1. Pt2Si3 (P-3m1, trigonal): RPA@r2SCAN (remark: doubtful: it includes the strain energy of another functional's geometry) formation energy -0.23 eV/atom
2. Fe2Mn5Ni7 (P4/mmm, tetragonal): r2SCAN lowest zone-center optical phonon frequency (negative if imaginary) 44.78 cm-1
3. Cs2RbMg12As9 (Cmmm): GAM (remark: doubtful: it includes the strain energy of another functional's geometry) formation energy -0.14 eV/atom
4. Nb8TaZr3 (R3m, rhombohedral), +1% biaxial strain in the (10-10) plane: HSE06 cell volume per atom 19.6 Å^3/atom
5. Au4Li3 (Immm): PBEsol lowest zone-center optical phonon frequency (negative if imaginary) 36.36 cm-1
6. Ag2CuAlSe4 (I-4), +2.4% uniaxial strain along [001]: PBEsol+DMFT maximum PM-phase persistent d-shell moment 0.025 Bohr magnetons, largest instantaneous d-shell magnetic moment 0.402 Bohr magnetons, quasiparticle mass renormalization 1.004
7. SiO2 (silicon dioxide) (I4_1/amd, tetragonal), started as I41/amd: r2SCAN (remark: without LO-TO splitting) highest phonon wavenumber at q = 0 (without LO–TO splitting) 1259 cm-1; vs measured: SiO2 (rutile (stishovite), P42/mnm): highest zone-centre phonon 967 cm⁻¹ (Raman scattering)
8. AgAlHfSe4 (I-4, tetragonal): r2SCAN hole effective mass (harmonic mean over directions) 1.282 m_e
9. XeF2 (I4/mmm), +0.75% uniaxial strain along [001]: mBEEF hole effective mass (harmonic mean over directions) 2.070 m_e
10. Ga2MgN4Si (I-42m, tetragonal): DSH calculated band gap Eg 4.75 eV
11. Al3Pt7 (C2/m, monoclinic): MACE-MPA-0 (machine-learned potential) (remark: without LO-TO splitting) highest phonon wavenumber at q = 0 (without LO–TO splitting) 301 cm-1
12. Al5CoPdSr (Imm2, orthorhombic): PBEsol lowest zone-center optical phonon frequency (negative if imaginary) 90.40 cm-1
13. Y3ZrRh4 (P4/mmm): SCAN (remark: doubtful: the k-mesh, or the interpolation on it, may be too coarse) density of states within about 0.2 eV of the Fermi energy 0.465 states/eV per atom
14. SSb4SeTe4, isolated sheet, +2% uniaxial strain along a shortest lattice vector: revTPSS (remark: doubtful) electron affinity χ 4.25 eV
15. AgCuK2Te2 (P-6m2, hexagonal): AM05 formation energy -0.51 eV/atom
16. Co6Sc4TaTi (I4/mmm, tetragonal): SevenNet-0 (machine-learned potential) C44 28.88 GPa, νH 0.401, polycrystalline P-wave velocity 4.991 km/s, transverse elastic wave velocity in the polycrystal 2.031 km/s, Debye temperature (elastic) 278.8 K